- GaAl5N5P (P3m1, #156): PBEsol lattice parameter a 3.210 Å, c 15.86 Å, ρ_calc 3.587 g/cc, mean distance to the closest neighbouring atom 1.941 Å, minimum first-shell distance around P 2.207 Å, longest P–X distance (X = first-shell neighbor) 2.375 Å
- rocksaline MgMoN2, biaxial ε∥ = +1.6%, (11-20) plane: r²SCAN lattice parameter a 2.941 Å, c 10.69 Å, ρ_calc 6.221 g/cc, mean distance to the closest neighbouring atom 2.135 Å, minimum first-shell distance around N 2.124 Å, longest N–X distance (X = first-shell neighbor) 2.190 Å; vs lab value: unstrained MgMoN2 (P63/mmc): a = 2.924 Å (powder XRD)
- ordered In0.2Ga0.8Sb (R3m, #160), at 1.5 GPa: r²SCAN lattice parameter a 4.354 Å, c 53.46 Å, ρ_calc 5.689 g/cc, mean distance to the closest neighbouring atom 2.645 Å, minimum first-shell distance around Ga 2.624 Å, longest Ga–X distance (X = first-shell neighbor) 2.655 Å
- Ba2MnZn2As2O2 (I4/mmm, #139), biaxial ε∥ = +0.5%, (001) plane: r²SCAN lattice parameter a 4.244 Å, c 19.39 Å, ρ_calc 6.107 g/cc, mean distance to the closest neighbouring atom 2.465 Å, minimum first-shell distance around Mn 2.122 Å, longest Mn–X distance (X = first-shell neighbor) 2.122 Å; vs lab value: unstrained Ba2MnZn2As2O2 (I4/mmm): a = 4.234 Å
- Mg2Y2LuIn (P-3m1), -1.5% biaxial strain in the (0001) plane: r²SCAN lattice parameter a 5.220 Å, c 6.519 Å, ρ_calc 5.572 g/cc, mean distance to the closest neighbouring atom 3.161 Å, minimum first-shell distance around Mg 3.142 Å, longest Mg–X distance (X = first-shell neighbor) 3.759 Å
- SeAt (P-1, #2): r²SCAN+D3(BJ) lattice parameter a 4.669 Å, b-axis lattice constant 6.148 Å, c 6.596 Å, ρ_calc 5.721 g/cc, mean distance to the closest neighbouring atom 2.610 Å
- Ti2SSeTe2 (Pm, #6): r²SCAN+rVV10 lattice parameter a 6.277 Å, b-axis lattice constant 3.621 Å, c 6.382 Å, ρ_calc 5.288 g/cc, mean distance to the closest neighbouring atom 2.552 Å, β angle of the conventional unit cell 90.10 °
- AlTe (Fm-3m, #225): r²SCAN lattice parameter a 5.839 Å, ρ_calc 5.158 g/cc, mean distance to the closest neighbouring atom 2.919 Å, mean interatomic distance between aluminum and its 6 nearest neighbouring atoms 2.919 Å
- B4P2AsSb (P-4m2, #115), -4.5% strain applied along the [001] axis: r²SCAN lattice parameter a 3.402 Å, c 9.172 Å, ρ_calc 4.722 g/cc, mean distance to the closest neighbouring atom 2.020 Å, minimum first-shell distance around B 1.983 Å, longest B–X distance (X = first-shell neighbor) 2.181 Å
- MoPt2-type VPt2, biaxial ε∥ = -0.75%, (010) plane: r²SCAN lattice parameter a 2.700 Å, b-axis lattice constant 3.828 Å, c 8.307 Å, ρ_calc 17.06 g/cc, mean distance to the closest neighbouring atom 2.685 Å, minimum first-shell distance around V 2.698 Å; vs lab value: VPt2 (Immm): a = 2.73, b = 3.8, c = 8.323 Å (diffraction, on the paper's own axes)
- α-SnO (P4/nmm, #129), -1% strain applied along the [110] axis: r²SCAN+D3(BJ) lattice parameter a 3.776 Å, c 4.800 Å, ρ_calc 6.537 g/cc, mean distance to the closest neighbouring atom 2.212 Å, minimum first-shell distance around O 2.212 Å, longest O–X distance (X = first-shell neighbor) 2.212 Å; vs lab value: unstrained SnO (romarchite, P4/nmm): density = 6.398 g/cm³ (X-ray density); unstrained SnO (tetragonal, P4/nmm): a = 3.802, c = 4.836 Å
- HgTe (F-43m, #216): PBEsol lattice parameter a 6.510 Å, ρ_calc 7.901 g/cc, mean distance to the closest neighbouring atom 2.819 Å; vs lab value: a = 6.46 Å, density = 8.09 g/cm³ (cubic)
- NbPd3 (Fmmm): r²SCAN lattice parameter a 5.516 Å, b-axis lattice constant 5.518 Å, c 8.025 Å, ρ_calc 11.21 g/cc, mean distance to the closest neighbouring atom 2.758 Å, mean interatomic distance between palladium and its 12 nearest neighbouring atoms 2.785 Å
- V2Co3 (I4/mmm, #139): r²SCAN lattice parameter a 2.539 Å, c 17.74 Å, ρ_calc 8.092 g/cc, mean distance to the closest neighbouring atom 2.463 Å
- Hf3S4Te2 (C2/m, #12): rVV10 lattice parameter a 15.21 Å, b-axis lattice constant 3.739 Å, c 8.906 Å, ρ_calc 6.321 g/cc, mean distance to the closest neighbouring atom 2.617 Å, β angle of the conventional unit cell 107.6 °
- Zn3HgW2O8 (P1), +2.4% uniaxial strain along [001]: r²SCAN lattice parameter a 4.782 Å, b-axis lattice constant 6.712 Å, c 7.154 Å, ρ_calc 7.487 g/cc, mean distance to the closest neighbouring atom 1.900 Å, minimum first-shell distance around Hg 2.354 Å
- PdSnSb2 (Cmmm, #65): r²SCAN lattice parameter a 5.736 Å, b-axis lattice constant 8.273 Å, c 4.161 Å, ρ_calc 7.883 g/cc, mean distance to the closest neighbouring atom 2.734 Å
- MgSiO3 post-perovskite, -2% strain applied along the [010] axis: r²SCAN lattice parameter a 2.687 Å, b-axis lattice constant 8.898 Å, c 6.680 Å, ρ_calc 4.175 g/cc, mean distance to the closest neighbouring atom 1.839 Å, minimum first-shell distance around Mg 2.012 Å; vs lab value: unstrained MgSiO3 (enstatite, Pbca): density = 3.19 g/cm³ (initial density before shock)
- BaCuBSe3 (C2/m, #12): HSE06 lattice parameter a 12.04 Å, b-axis lattice constant 6.904 Å, c 8.086 Å, ρ_calc 4.870 g/cc, mean distance to the closest neighbouring atom 2.236 Å, β angle of the conventional unit cell 114.4 °
- ordered Ba2Zn0.5Cd0.5 (Cmmm, #65), biaxial ε∥ = -4.5%, (001) plane: r²SCAN lattice parameter a 5.706 Å, b-axis lattice constant 14.69 Å, c 6.118 Å, ρ_calc 4.708 g/cc, mean distance to the closest neighbouring atom 3.431 Å, minimum first-shell distance around Ba 3.421 Å
- Ba2Ag5LaSe5S (Cm, #8), biaxial ε∥ = +1%, (010) plane: r²SCAN lattice parameter a 14.56 Å, b-axis lattice constant 4.364 Å, c 11.70 Å, ρ_calc 6.179 g/cc, mean distance to the closest neighbouring atom 2.748 Å, minimum first-shell distance around Ba 3.297 Å
- CdSnBiSb (Cm, #8): r²SCAN lattice parameter a 8.175 Å, b-axis lattice constant 4.732 Å, c 8.091 Å, ρ_calc 6.330 g/cc, mean distance to the closest neighbouring atom 2.852 Å, mean interatomic distance between bismuth and its 4 nearest neighbouring atoms 2.834 Å
- ordered Cd0.6Zn0.4Te (R3m, #160), +3% strain applied along the [11-20] axis: HSE06 lattice parameter a 4.510 Å, c 55.31 Å, ρ_calc 5.543 g/cc, mean distance to the closest neighbouring atom 2.745 Å, minimum first-shell distance around Te 2.661 Å, longest Te–X distance (X = first-shell neighbor) 2.836 Å
- ScBiO3 (C2/m, #12): r²SCAN lattice parameter a 11.04 Å, b-axis lattice constant 3.972 Å, c 6.573 Å, ρ_calc 7.013 g/cc, mean distance to the closest neighbouring atom 2.097 Å, β angle of the conventional unit cell 97.07 °